Calculated properties

crystal	space group	system	functional	remark	computed band-gap energy [eV]	expt.
HfZrTi6Mn4	I4/mmm	-	r2SCAN meta-GGA	-	0.00	-
Ba2CdBi2	Cmc21	(100) facet, slab thickness = 7.5 Å	HSEsol	-	0.63	-
barium metaniobate	Pbam	(100) facet, slab thickness = 9.1 Å	HSEsol	-	3.72	bulk BaNb2O6 (C2221): band gap = 3.77 eV (powder, diffuse reflectance)
UCrO4	P21/c	-	PBEsol+SOC	doubtful: the gap is so narrow that the bands may be crossed or inverted	0.08	-
Sc3Ir2Co	P-3m1	(10-10) surface, 3.9 Å film	DFT (PBEsol)	-	0.00	-
BiSb3Te6	P21/m	(010) facet, slab thickness = 4.3 Å	HSE06 hybrid DFT	-	1.50	bulk BiSb3Te6 (alloy, R-3m): band gap = 0.17 eV (FTIR absorption edge)
IrPt	I41/amd	(001) surface, 11.6 Å film	r2SCAN+SOC	-	0.00	-
LaSc2Ni	P4/mmm	(110) facet, slab thickness = 9.2 Å	DFT (PBEsol)	-	0.00	-
Ge2C	I41/amd	(110) facet, slab thickness = 3.7 Å	HSE06 hybrid DFT	-	0.00	-
CaPd2GaGe	P4/nmm	(100) facet, slab thickness = 4.2 Å	HSE06 hybrid DFT	-	0.00	-
ZrNbFe2AsP	Pmn21	-	HSE03	-	0.00	-
Ru2Co3	Immm	(110) facet, slab thickness = 8.4 Å	HSE06 hybrid DFT	-	0.00	-
Nb2CoNi3	P63/mmc	-	HSE06 hybrid DFT	-	0.00	-
CaAg4P2	P42/mnm	(001) facet, slab thickness = 6.1 Å	HSE06 hybrid DFT	-	0.00	-
cesium hexafluoroaurate(V)	R-3m	(11-20) facet, slab thickness = 16.1 Å	r2SCAN meta-GGA	-	2.82	-
EuIrSn2	Cmcm	-	HSE06 hybrid DFT	-	0.00	-
Mo2S2SeTe	Pm	nanosheet, thickness of 3 layers	HSE06+D3(BJ)	-	0.57	-
Sc4AsTe2Se2	C2/m	-	r2SCAN meta-GGA	-	0.00	-
RuW3Ni2Cu2Al8	Fmmm	-	HISS+SOC	-	0.00	-
Sr2Sc2O5	C2/m	-	HISS	-	6.04	-
Ni8InSn2	Immm	(001) facet, slab thickness = 10.9 Å	HSE06 hybrid DFT	-	0.00	-
Fe8Pt6CoPd	P-1	-	r2SCAN+rVV10	-	0.00	-
SrMg3Cu	P21/m	(001) facet, slab thickness = 13.7 Å	r2SCAN+rVV10	-	0.00	-
Sr2AuBi	Fm-3m	(110) surface, 5.6 Å film	HSE12s	-	0.49	-
Ga5NPAs3	Cm	(010) surface, 5.7 Å film	HSEsol	-	1.38	-
FePtPdNi	I-4m2	(100) facet, slab thickness = 5.7 Å	r2SCAN meta-GGA	-	0.00	-
ScAlN2	-	(001) film, about 8 Å thick ({100} on the underlying cubic axes)	HLE17	-	1.17	-
Ti2W2C3	C2/m	(001) facet, slab thickness = 15.4 Å	HSE06 hybrid DFT	-	0.00	-
AsTe	C2/m	-	HSE06+D3(BJ)	-	0.00	-
GaSi2GeC3N	Pm	-	DFT-LDA	-	2.36	-
NiB4	R-3m	(11-20) facet, slab thickness = 5.8 Å	HSE12s	-	0.00	-
YSn	P21/m	-	HSE06 hybrid DFT	-	0.00	-